DFT results

Calculations on Sc2CN (#123) with DFT (PBE) yield a volume of 12.2 A^3/atom.
With SevenNet-0 (machine-learned potential), we obtain for AlGa3P4 (#160) (+2.4% isotropic strain within the (0001) plane) a volume of 21.5 A^3/atom.
Calculations on Mg2Cd2S3Te (#47) (under 2 GPa pressure) with DFT (PBEsol) yield a volume of 20.3 A^3/atom.
Calculations on Zn2Cd2S3Se (#160) (-1.5% axial strain in the [0001] direction) with Stillinger-Weber (force field) yield a volume of 22.6 A^3/atom.
Calculations on HfTi3CN3 (#160) with PET-OMAD-S (machine-learned potential) yield a volume of 10.0 A^3/atom.
With DFT (PBEsol), we obtain for Zn4Te3S (#8) a volume of 25.6 A^3/atom.
With DFT (PBE), we obtain for Rb2FBr (#127) (+0.5% axial strain in the [100] direction) a volume of 32.5 A^3/atom.
In the lab, unstrained BaTiO3 (Amm2) shows a volume of 12.85 Å³/atom (diffraction). With PET-MAD-S 1.6+D3(BJ) (machine-learned potential), we obtain for BTO (#38) (-1.6% isotropic strain within the (001) plane) a volume of 12.5 A^3/atom.
With DFT (PBE), we obtain for gamma-molybdenum monocarbide (#187) (+1% axial strain in the [0001] direction) a volume of 10.5 A^3/atom.
Calculations on PtMnP (#189) with MACE-MPA-0 (machine-learned potential) yield a volume of 14.5 A^3/atom.
With DFT (PBE), we obtain for Cs3BiSbBr9 (P3m1) (-2.4% uniaxial strain along [1-100]) a volume of 41.1 A^3/atom.
In the lab, unstrained SiO2 (C2221) shows a volume of 15.08 Å³/atom (diffraction). Calculations on silica (#20) (-4.5% isotropic strain within the (100) plane) with non-SCC DFTB (tight binding) yield a volume of 12.5 A^3/atom.